| Compound | Symmetry | Case | measured | Method | Remark | ω_max(Γ) [cm^-1] |
|---|---|---|---|---|---|---|
| tetragonal Sc1 Y2 Zn1 | #123 | - | - | PET-MAD-S 1.6 (machine-learned potential) | without LO-TO splitting | 172 |
| rhombohedral Br6 In1 Rb2 Sc1 | #146 | at the lattice parameters of K2ScInBr6 | - | DFT (r2SCAN) | without LO-TO splitting | 226 |
| tetragonal Al4 Bi1 P1 Sb2 | #115 | - | - | PET-OMat-S (machine-learned potential) | without LO-TO splitting | 362 |
| rhombohedral ordered Mg0.8Zn0.2Se | #160 | at the lattice parameters of Mg4ZnS5 | - | DFT (r2SCAN) | without LO-TO splitting | 395 |
| MgScTa | I4mm | on the lattice of MgScZr | - | DFT (PBEsol) | without LO-TO splitting | 223 |
| TaSiP | P4/nmm | - | - | HSE03 | without LO-TO splitting | 470 |
| hexagonal silica | #182 | - | SiO2 (P42/mnm): highest zone-centre phonon = 966.2 cm⁻¹ (Raman) | non-SCC DFTB (tight binding) | without LO-TO splitting | 1241 |
| Ge2Te3 | R-3m | - | - | rVV10 | without LO-TO splitting | 164 |
| SrO2 | Cmcm | +2.25% uniaxial strain along [001], other dimensions held | unstrained SrO2 (I4/mmm): highest zone-centre phonon = 865 cm⁻¹ (powder, Raman) | DFT (PBEsol) | without LO-TO splitting | 898 |
| orthorhombic Ba1 Ga2 Te4 | #66 | at the lattice parameters of SrGa2Te4 | - | DFT (PBEsol) | without LO-TO splitting | 235 |
| orthorhombic Ca1 Ge1 | #63 | +3% biaxial strain parallel to (001), zero out-of-plane strain | - | DFT (r2SCAN) | without LO-TO splitting | 208 |
| Ir4Sb4TeSe3 | R3 | - | - | DFT (PBEsol) | without LO-TO splitting | 231 |
| In2Al3As3P2 | R3m | -0.5% biaxial strain in the (0001) plane | - | DFT (r2SCAN) | without LO-TO splitting | 452 |
| TaNb5S6 | P-31m | - | - | MACE-MPA-0 (machine-learned potential) | without LO-TO splitting | 385 |
| tetragonal Pd2 Ta3 | #139 | - | - | PET-MAD-S 1.6 (machine-learned potential) | without LO-TO splitting | 177 |
| cubic Ba2 S6 Sn1 Ti1 | #225 | - | - | DFT (PBEsol) | without LO-TO splitting | 412 |